Calculated properties

With DD-r2SCANH with spin-orbit coupling, we obtain for AuVO₃ (space group No. 74) a calculated band gap of 1.85 eV.
With HSE06+D3, we obtain for Li5Mg2Bi2Sb (space group R3m) (remark: without spin-orbit coupling) a calculated band gap of 0.37 eV.
Calculations on Rb₂NpO₄ (space group No. 139) with r2SCAN+U yield a calculated band gap of 2.20 eV.
Calculations on ordered Cs₀.₅Rb₀.₅Pb (space group No. 142) with HSE06 hybrid DFT yield a calculated band gap of 0.78 eV.
Calculations on Tl₂Ti₂O₅ (space group No. 12) with HSE06 hybrid DFT yield a calculated band gap of 3.37 eV.
With HSE06 hybrid DFT, we obtain for cristobalite-type BAsO₄ a calculated band gap of 6.96 eV.
Calculations on ordered Cd₀.₇₅Zn₀.₂₅S (space group No. 121) with HSE06 hybrid DFT yield a calculated band gap of 2.32 eV.
With HSE06 hybrid DFT, we obtain for HgInGaTe₄ (space group No. 19) a calculated band gap of 1.23 eV.
With G0W0 with spin-orbit coupling, we obtain for Mo2SiSe2S4 (space group C2/m) a calculated band gap of 1.06 eV.
With HSE06 hybrid DFT, we obtain for AlSi₃C₃N (space group No. 156) a calculated band gap of 3.56 eV.
Calculations on NaSiB3 (space group R-3m) with DD-r2SCANH yield a calculated band gap of 3.57 eV.
With DD-r2SCANH with spin-orbit coupling, we obtain for Cu₂Ga₃AsSe₂S₂ (space group No. 119) a calculated band gap of 1.01 eV.
Calculations on BiGeAsO₆ (space group No. 149) with HSE06 hybrid DFT yield a calculated band gap of 4.02 eV.
With DD-r2SCANH with spin-orbit coupling, we obtain for ordered Na₀.₅Li₀.₅SnBr₁.₅Cl₁.₅ (space group No. 146) a calculated band gap of 4.89 eV.
With HSE06 hybrid DFT, we obtain for AlTaO₄ (space group No. 109) a calculated band gap of 4.31 eV.
With HSE06 hybrid DFT, we obtain for CsPrS₂ (space group No. 166) (remark: 4f levels left out) a calculated band gap of 3.01 eV.
Calculations on Cu3In (space group Pm-3m) with r2SCAN+rVV10 yield a calculated band gap of 0.00 eV.
With DD-r2SCANH, we obtain for pretulite (ScPO₄) a calculated band gap of 8.23 eV. As measured, it has an optical gap of 7.0 eV (single crystal, excitonic).
Calculations on MgBe₂O₃ (space group No. 44) with DD-RSH-CAM yield a calculated band gap of 8.97 eV.
Calculations on Ca₂Pt₃O₈ (space group No. 166) with DD-r2SCANH with spin-orbit coupling yield a calculated band gap of 3.41 eV.
With HSE06 hybrid DFT, we obtain for Na₂HgSnS₄ (space group No. 82) a calculated band gap of 2.59 eV.
With HSE06 hybrid DFT, we obtain for Ag₂PdO₃ (space group No. 185) a calculated band gap of 1.41 eV.
Calculations on double perovskite LiSm₂IrO₆ with HSE06 hybrid DFT (remark: 4f levels left out) yield a calculated band gap of 1.52 eV.
With HSE06 hybrid DFT, we obtain for WSb₂O₆ (space group No. 7) a calculated band gap of 3.02 eV. Experimentally, WSb2O6 (P-1) has a band gap of 2.42 eV (nanostructure, UV-vis absorption edge of a suspension).